Computed values

crystal, space group, expt., method, volume [Å³ per atom]
Hg2Ba4CoCuO8, I4/mmm, -, GGA-PBEsol, 18
InSb3Te6, Cm, -, PBE+D3, 33
BCsSe3, P2_1/c, volume = 28.56 Å³/atom (diffraction), SevenNet-0 (machine-learned potential), 31
ordered Zn0.25Cd0.75Te, P-43m, -, Stillinger-Weber (force field), 33
B2 CoAl, Pm-3m, -, GGA-PBEsol, 11
B2CFe2Lu, Fmmm, -, PET-OMat-S (machine-learned potential), 11
InScSe3, P3m1, -, rev-vdW-DF2, 27
As4GaLiSr4, Cm, -, PET-OMat-S (machine-learned potential), 28
ordered Sn0.2Si0.7Ge0.1, Cm, -, MACE-MPA-0 (machine-learned potential), 23
Ge2PdPt, Pmc2_1, -, LDA, 16
CoAuIn4, R-3m, -, MACE-MPA-0 (machine-learned potential), 22
MgZn3O4, Cm, -, SevenNet-l3i5 (machine-learned potential), 12